| formula | space group | system | experimental value | method | remark | result |
|---|---|---|---|---|---|---|
| HfLiPd2 | Fm-3m | - | - | GGA-PBEsol | - | bulk modulus 133 GPa |
| BeO | P42/mnm | +0.75% shear strain between [100] and [001] | unstrained BeO (wurtzite, P63mc): bulk modulus 222.83 GPa (298 K, isothermal, Hill average from single-crystal constants, ultrasonic pulse) | GGA-PBEsol | - | bulk modulus 206 GPa |
| cristobalite-type BO4P | I-4 | external pressure of 4.5 GPa | BO4P (I-4) at ambient pressure: volume 10.38 Å³/atom (diffraction) | PET-OMat-S (machine-learned potential) | - | volume 10.2 Å³/atom |
| GeMgSe3 | R-3 | - | - | PET-OMAD-S (machine-learned potential) | - | elastic constant C44 18.63 GPa; Poisson's ratio (Hill average) 0.339; longitudinal speed of sound in a polycrystal 4.247 km/s; transverse speed of sound in a polycrystal 2.097 km/s; elastic Debye temperature 249.5 K |
| TaP | P-6m2 | on the lattice of MoP | unstrained TaP (I41md): band gap 0 eV (metallic, no gap) | GGA-PBEsol | - | calculated band gap 0.00 eV |
| fcc Ca | Fm-3m | - | volume 43.63 Å³/atom (299 K, diffraction) | LDA | - | volume 37.7 Å³/atom |
| cubic BaF2 | - | uniaxial strain ∥ [001]: +2.4% | unstrained BaF2 (Fm-3m): volume 19.86 Å³/atom (diffraction) | PET-OMat-S+D3(BJ) (machine-learned potential) | - | volume 20.5 Å³/atom |
| W2RuCu | I4/mmm | on the lattice of Ta2RuCu | - | revPBE | - | density of states within about 0.2 eV of the Fermi level 0.965 states/eV per atom; mean Fermi velocity 3.354 10⁵ m/s |
| Hf2ZrC2N | P-3m1 | - | - | GGA-PBE | - | density of states within about 0.2 eV of the Fermi level 0.167 states/eV per atom |
| zinc-blende InP | - | - | electron mass 0.08 m_e (300 K) | LDA | - | mean electron mass 0.05 m_e |
| half-Heusler NiSbSc | - | +0.5% equibiaxial strain in (111) | unstrained NiSbSc (F-43m): thermal conductivity 8.1 W/(m K) (295 K, measured total) | GGA-PBEsol | - | lowest optical phonon at the zone centre (negative if imaginary) 201.0 cm⁻¹; mean lattice thermal conductivity at 300 K 14.38 W/(m K); lattice thermal conductivity across the c axis at 300 K 14.23 W/(m K); lattice thermal conductivity along the c axis at 300 K 14.69 W/(m K); mean lattice thermal conductivity at 300 K with a single isotope of each element 14.82 W/(m K) |
| Al3NP2 | Imm2 | same cell size and shape as Ga3NP2 | - | GGA-PBEsol | - | calculated band gap 0.31 eV |
| TiNbC | R3m | - | - | PET-MAD-S 1.6 (machine-learned potential) | without LO-TO splitting | top optical phonon 651 cm-1 |
| AlB2-type B2Nb | - | uniaxial strain ∥ [11-20]: -1% | - | GGA-PBE | - | density of states within about 0.2 eV of the Fermi level 0.339 states/eV per atom; mean Fermi velocity 8.333 10⁵ m/s |
| LiNZn | F-43m | - | - | GGA-PBEsol | - | Poisson's ratio (Hill average) 0.206; longitudinal speed of sound in a polycrystal 7.091 km/s; transverse speed of sound in a polycrystal 4.317 km/s; elastic Debye temperature 670.4 K |
| STe2Zn3 | I-4m2 | - | - | Stillinger-Weber (force field) | - | bulk modulus 76 GPa |
| NbP2 | P6/mmm | - | - | r²SCAN | - | density of states within about 0.2 eV of the Fermi level 0.643 states/eV per atom; mean Fermi velocity 6.811 10⁵ m/s; Drude plasma energy (mean over directions) 8.733 eV; Drude plasma energy (in the basal plane) 8.638 eV; Drude plasma energy (along c) 8.920 eV; resistivity times mean free path, ρλ (mean over directions) 5.909 10⁻¹⁶ Ω m² |
| Ca3PbS4 | Pm-3m | - | - | GGA-PBEsol | - | shear modulus (Hill average) 37.15 GPa; Young's modulus (Hill average) 92.73 GPa; highest zone-centre vibration of the computed cell 225.1 cm⁻¹; Poisson's ratio (Hill average) 0.248; longitudinal speed of sound in a polycrystal 5.233 km/s; transverse speed of sound in a polycrystal 3.029 km/s |
| B2NP | Amm2 | -4.5% uniaxial strain along [100] | - | LDA | - | energy relative to the unstrained cell 28.50 meV/atom; uniaxial stress, positive in tension -17.00 GPa |
| ordered Ga0.5Al0.5Sb | P-4m2 | - | - | vdW-DF-cx | - | hole mass (harmonic mean over directions) 0.083 m_e |
| RuCuTi2 | P4/mmm | - | - | PET-OMAD-S (machine-learned potential) | - | elastic constant C44 72.13 GPa; Poisson's ratio (Hill average) 0.321; longitudinal speed of sound in a polycrystal 5.679 km/s; transverse speed of sound in a polycrystal 2.917 km/s; elastic Debye temperature 402.8 K |
| cubic AsB | F-43m | external pressure of 6 GPa | AsB (cubic, F-43m) at ambient pressure: Poisson's ratio 0.22; AsB (zincblende, F-43m) at ambient pressure: Debye temperature 800 K | GGA-PBE | - | Poisson's ratio (Hill average) 0.169; longitudinal speed of sound in a polycrystal 7.923 km/s; transverse speed of sound in a polycrystal 5.002 km/s; elastic Debye temperature 689.9 K |
| α-GeTe | - | +1.6% (0001) biaxial strain, out-of-plane dimension fixed | - | MACE-MPA-0 (machine-learned potential) | - | energy relative to the unstrained cell 4.187 meV/atom; mean in-plane stress, positive in tension 1.429 GPa |
| CaP2Zn2 | P-3m1 | uniaxial strain ∥ [0001]: -1% | unstrained CaP2Zn2 (P-3m1): thermal conductivity 3.3 W/(m K) (295 K, experimental lattice thermal conductivity) | PET-OMat-S (machine-learned potential) | - | mean lattice thermal conductivity at 300 K 5.338 W/(m K); lattice thermal conductivity across the c axis at 300 K 5.744 W/(m K); lattice thermal conductivity along the c axis at 300 K 4.525 W/(m K); mean lattice thermal conductivity at 300 K with a single isotope of each element 5.496 W/(m K) |